Simulation summary

When Na2LiN9 (C2/m) is calculated with PET-OMat-S (machine-learned potential), the volume is 13.7 Å³/atom. We ran WC on CdSrSi (P6_3/mmc) and found that its volume is 25.7 Å³/atom. We ran PET-OMat-S (machine-learned potential) on AlMoB4 (P6/mmm) and found that its volume is 8.6 Å³/atom. When Hf3VC4 (Pm-3m) is calculated with DFT (LDA), the volume is 11.1 Å³/atom. When Fe3PbSn2 (P6/mmm) is calculated with WC (remark: not the ground state), the volume is 18.3 Å³/atom. When RuTi3 (Immm) is calculated with r2SCAN+rVV10, the volume is 15.5 Å³/atom. When Sn2HgZnO6 (R3) is calculated with DFT-r2SCAN, the volume is 12.0 Å³/atom. When GaNi2Mg (P4/mmm) is calculated with SevenNet-l3i5 (machine-learned potential), the volume is 13.1 Å³/atom. We ran PET-OMat-S (machine-learned potential) on NiCoTi (Imma) and found that its volume is 12.4 Å³/atom. We ran DFT-PBEsol on La2MgGeO6 (R-3) (at 20 GPa) and found that its volume is 10.5 Å³/atom. We ran DFT (LDA) on NiAuIn4 (P4/mmm) and found that its volume is 20.5 Å³/atom. We ran rVV10 on MoV2S5Te (P3m1) and found that its volume is 19.3 Å³/atom. When AlNaSe2 (C2) (uniaxially strained by -2.4% along [010]) is calculated with DFT-r2SCAN, the volume is 36.3 Å³/atom. In experiments on unstrained AlNaSe2 (C2/c), the volume is 24.88 Å³/atom (diffraction). When Mo3Ta2Ti (Cmm2) is calculated with DFT (LDA), the volume is 15.9 Å³/atom. When LaLi2KP2 (P-3m1) is calculated with DFT-r2SCAN, the volume is 23.2 Å³/atom. We ran HISS on CoZr2Si2 (C2/m) and found that its volume is 15.6 Å³/atom.